Computed values

Li6S2HI (C2) was studied in r2SCAN+D4, where its theoretical minimum vertical band gap equals 4.251 eV.
GeCSi6 (Cm) (-3.6% biaxial strain in the (100) plane, other dimensions held) was studied in DFT-r2SCAN, where its mean nearest-neighbour distance equals 2.099 Å, its smallest first-neighbour distance of silicon equals 1.898 Å and its longest Si–neighbour distance in the first coordination sphere equals 2.369 Å.
YInTaNbO8 (P2) was studied in DFT-r2SCAN, where its volume per atom equals 12 Å3/atom.
Within GFN1-xTB (tight binding), CuAu-ordered GaP0.5As0.5 is found to have an elastic constant C44 of 40.28 GPa, a polycrystalline Poisson's ratio ν (Hill average) of 0.279, an empirically predicted hardness H_V of 4.931 GPa, a longitudinal sound velocity v_l (polycrystalline) of 4.923 km/s, an aggregate shear-wave velocity V_S of 2.727 km/s and a Θ_D (elastic) of 317.1 K.
cubic NiSe (F-43m) was studied in DFT (LDA) (remark: doubtful: it includes the strain energy of another functional's geometry), where its E_form equals -0.2 eV per atom. In the lab, NiSe (phase not stated) shows a formation enthalpy of -74.9 kJ/mol (298 K).
cubic Co3Fe (Pm-3m) was studied in DFT-PBE, where its volume per atom equals 11 Å3/atom.
Within HSE06@PBE, orthorhombic CsAuTe (Pmma) ((001) biaxial strain, ε = -3.6%) is found to have a theoretical minimum vertical band gap of 1.722 eV.
monoclinic Cu2Al2SSe3 (C2) was studied in DFT-PBEsol, where its direction-averaged hole mass m_h (harmonic mean) equals 0.361 m0.
cubic Co2Si (Fm-3m) was studied in SevenNet-l3i5 (machine-learned potential), where its lowest ω_opt(Γ) (< 0 if imaginary) equals 266.0 cm^-1.
SnGe7S2Se6 (Pm) (+0.8% biaxial strain in the (001) plane) was studied in rev-vdW-DF2, where its CBM effective mass equals 0.24 m0.
Within DFT (LDA), wurtzite AlN (P63mc) is found to have a volume per atom of 10 Å3/atom. In the lab, AlN (P63mc) shows a volume of 10.43 Å³/atom (diffraction).
rhombohedral Sc2O3 (R-3c) (pressure: 6 GPa) was studied in DFT-PBEsol, where its lattice parameter along the a axis equals 5.281 Å, its lattice constant c equals 13.94 Å, its density ρ equals 4.081 g/cc, its mean nearest-neighbour distance equals 2.039 Å, its smallest first-neighbour distance of scandium equals 2.039 Å and its longest Sc–neighbour distance in the first coordination sphere equals 2.166 Å. When Sc2O3 (cubic, Ia-3) at ambient pressure is measured, the density is 3.841 g/cm³ (theoretical density).
Cd2PF (R-3m) (at 5 GPa) was studied in DFT-PBEsol, where its volume per atom equals 15 Å3/atom.
Within DFT-PBE, rhombohedral Cd2HfGeO6 (R3) is found to have a direction-averaged hole mass m_h (harmonic mean) of 1.275 m0.
Within WC, Ga5InN6 (P2/m) is found to have a volume per atom of 10 Å3/atom.
Within DFT-PBEsol, tetragonal Sr2TiRuO6 (P4/mbm) ((001) biaxial strain, ε = +2%) is found to have a density of states within about 0.4 eV of the Fermi energy of 0.299 states/eV per atom, a DOS spin polarization near E_F of -29.70 % and a maximum local spin moment of 0.951 Bohr magnetons.